Computed values

MACE-MPA-0+D3(BJ) (machine-learned potential) gives Li2BaTa2O7 (I4/mmm) a bulk modulus of 112 GPa. MACE-MPA-0 (machine-learned potential) predicts that WTeO6 (P4/mmm) has a bulk modulus of 167 GPa. In the lab, unstrained InN (Fm-3m) shows a bulk modulus of 170 GPa. PET-OMAD-S (machine-learned potential) gives rock-salt InN (Fm-3m) (on the lattice of ScN) a bulk modulus of 299 GPa. r2SCAN gives Y3InN4 (Pm-3m) a bulk modulus of 167 GPa. MACE-MPA-0 (machine-learned potential) predicts that CrZrHfN3 (I4mm) has a bulk modulus of 241 GPa. PBEsol gives SrCaMn2O6 (Fm-3m) (remark: not the ground state) a bulk modulus of 191 GPa. MACE-MPA-0 (machine-learned potential) predicts that HfMoCN (R3m) has a bulk modulus of 242 GPa. SevenNet-0 (machine-learned potential) predicts that ordered HfGe0.5Si1.5 (C2) has a bulk modulus of 131 GPa.